formula & symmetry & system & functional & remark & result & lab value \\
\hline
CaRuCuAs$_2$ & P4/nmm & - & r²SCAN+rVV10 & - & theoretical density 6.77 g/cc; formation energy with respect to competing phases 86 meV per atom; crystal binding energy relative to isolated atoms 4.46 eV atom⁻¹; DOS(E$_F$) 0.28 per eV per atom & - \\
K$_2$Ag$_2$F$_9$ & C2/m & - & r2SCAN & - & heat of formation -1.73 eV atom⁻¹ & - \\
KDy$_2$NiO$_5$ & Immm & - & r²SCAN+U & 4f moments left out & E(lowest non-FM order) − E(FM) 11 meV per magnetic atom & - \\
Li2Dy2O(PO4)2 & I-42m & - & r2SCAN & 4f levels left out & theoretical energy gap 5.10 eV & - \\
YMoIBr5 & F222 & - & r2SCAN & the magnetic order is undecided & largest local moment 2.22 Bohr magnetons; J$_s$ 0.10 T; E(lowest non-FM order) − E(FM) 0.0 meV per magnetic atom & - \\
arsenenic acid (HAsO$_3$) & P1 & - & r2SCAN & - & magnetic moment 0.00 μ_B/atom & - \\
Lu$_3$Ru$_9$Ge$_2$B$_4$ & P6/mmm & - & r2SCAN & - & theoretical energy gap 0.00 eV & - \\
MgIrGe & P4/nmm & - & r2SCAN & - & magnetic moment 0.00 μ_B/atom & - \\
Ca2Ir3Pt3B4 & P6/mmm & - & r2SCAN & - & modulus of elasticity in shear 107 GPa; modulus of elasticity 277 GPa & - \\
NiTa3S6 & P6322 & - & r²SCANh & - & volume 17.4 Å^3/atom & - \\
NaInS$_2$ & R-3m & start: r²SCAN & G₀W₀@r²SCAN & - & smallest direct energy gap from single-shot GW with r²SCAN orbitals and eigenvalues 3.53 eV; r2SCAN-based G0W0 direct–fundamental gap difference 0.24 eV & - \\
ThReO$_4$(PO$_4$) & I-4m2 & - & r2SCAN & - & heat of formation -2.56 eV atom⁻¹ & - \\
K2HgCoF6 & C2/m & - & r2SCAN & - & volume 15.3 Å^3/atom & - \\
NaLiS & P4/nmm & - & r²SCANh & - & theoretical energy gap 4.47 eV & - \\
zircon (ZrSiO$_4$) & - & - & PBE0 & - & volume 10.9 Å^3/atom & volume 10.86 Å³/atom (diffraction) \\
potassium hexaiodotechnetate (K$_2$TcI$_6$) & I4/m & - & r²SCAN+rVV10 & - & K$_0$ 16 GPa & - \\